Calculated properties

When monoclinic Si4GeC2Sn (Pm) ((100) in-plane biaxial strain of +1.5%) is calculated with optB88-vdW, the computed Eg is 0.00 eV.
We ran rev-vdW-DF2 on orthorhombic In2Al2N3P (Pmm2) and found that its computed Eg is 0.00 eV.
We ran LDA on monoclinic CdZnW2O8 (P2) and found that its computed Eg is 2.82 eV.
We ran SCAN on monoclinic GaAlNP (Cm) and found that its computed Eg is 0.39 eV.
When Pd5PbSn (R3m) is calculated with LDA, the computed Eg is 0.00 eV.
We ran PBE on orthorhombic Zr2CN (Pmmm) and found that its computed Eg is 0.00 eV.
When CoPdZnIn (F-43m) (at 4 GPa) is calculated with PBE, the computed Eg is 0.00 eV.
We ran PBE on Sr3ZrSn2O9 (Cmmm) and found that its computed Eg is 2.49 eV.
We ran LDA on rhombohedral InBN2 (R3) (remark: doubtful: so small a gap may close between the k-points) and found that its computed Eg is 0.06 eV.
When rhombohedral ordered Mg3P1.5As0.5 (R-3m) is calculated with PBEsol, the computed Eg is 0.47 eV.
We ran r²SCAN on rhombohedral Ti4CN3 (R-3m) ((0001) in-plane biaxial strain of -3%) and found that its computed Eg is 0.00 eV.
We ran SCAN on orthorhombic Sc2YAlSb4 (Pmmm) (at a pressure of 5 GPa) and found that its computed Eg is 0.00 eV.
When rhombohedral Au4SnBi (R3) (at a pressure of 8 GPa) is calculated with r²SCAN, the computed Eg is 0.00 eV.
We ran r²SCAN on MgZnO2 (I-42d) (+1% biaxial strain in the (100) plane, other dimensions held) and found that its computed Eg is 2.50 eV. As measured, MgZnO2 (alloy, P63mc) has a band gap of 4.5 eV (film).
We ran r²SCAN on tetragonal CuNiO2 (P4/mmm) (remark: doubtful) and found that its computed Eg is 0.00 eV. When CuNiO2 (phase not stated) is measured, the band gap is 2.4 eV (sol-gel film on p-Si).
When HfZrS2Se2 (C2) (C2 order with 67% unlike pairs) is calculated with HSE06@PBE, the computed Eg is 2.74 eV.
When wolframite-type scandium orthoniobate ((001) in-plane biaxial strain of -2%) is calculated with rSCAN, the computed Eg is 3.78 eV. Experiment gives ScNbO4 (P2/c) an optical gap of 4.8 eV (from a fit with excitons, not a Tauc plot, at room temperature, by diffuse reflectance, on a powder).
When t-hafnium(IV) oxide ([001] axis strained uniaxially by +2%) is calculated with mBJ, the computed Eg is 6.43 eV. As measured, unstrained HfO2 (phase not stated) has a band gap of 5.6 eV.
When ZrW5N6 (P-31m) (+1% uniaxial strain along [1-100]) is calculated with r²SCAN, the computed Eg is 0.00 eV.
We ran PBEsol on Ga4Al2P5As (Cm) (+2% biaxial strain in the (001) plane, other dimensions held) and found that its computed Eg is 1.15 eV.
When orthorhombic potassium metaniobate (Amm2) is calculated with PBEsol, the computed Eg is 1.92 eV.
We ran PBE on hexagonal magnesium monoxide (P63mc) and found that its computed Eg is 3.46 eV. Measurements on MgO (rock-salt, Fm-3m) find a band gap of 7.8 eV (approximate).
We ran HSE06@PBE on tetragonal silver aluminum ditelluride (I-42d) (fixed AgGaTe2 cell) and found that its computed Eg is 2.00 eV. In the lab, unstrained AgAlTe2 (I-42d) shows a band gap of 2.3 eV.
We ran PBEsol on tetragonal SrCaSn2O6 (P4/mmm) and found that its computed Eg is 1.15 eV.
When cubic barium metatitanate (Pm-3m) ((001) in-plane biaxial strain of +2.4%) is calculated with B3LYP, the computed Eg is 3.16 eV. In the lab, unstrained BaTiO3 (Pm-3m) shows a band gap of 3.41 eV (thermal gap from high-temperature equilibrium conductivity (above 600 C), conductivity minimum vs PO2).
We ran PBE0@PBE on 2H-aluminum monophosphide ((11-20) in-plane biaxial strain of -2.4%) and found that its computed Eg is 2.82 eV. In the lab, unstrained AlP (F-43m) shows a band gap of 2.45 eV (300 K).
We ran GFN1-xTB (tight binding) on rhombohedral TiSi4C5 (R3m) and found that its computed Eg is 0.47 eV.
We ran HSE06@PBE on monoclinic B2NP (C2/m) (at a pressure of 1 GPa) and found that its computed Eg is 0.56 eV.
When cubic K2GaBO4 (F-43m) (at a pressure of 7.5 GPa) is calculated with GW (G0W0 from PBE), the computed Eg is 6.10 eV.
When hexagonal WSi2 (P6222) (-3.6% biaxial strain in the (0001) plane) is calculated with LDA, the computed Eg is 0.27 eV. In the lab, WSi2 (hexagonal, P6222) shows a band gap of 0.4 eV (film, thermal gap from intrinsic region above 800 K, metastable phase, sheet resistivity vs temperature).
We ran PBE on tetragonal lithium manganese(II) phosphate (I-4) and found that its computed Eg is 2.62 eV.
We ran rSCAN on YSc6InN8 (C2/m) (at 12 GPa) and found that its computed Eg is 0.72 eV.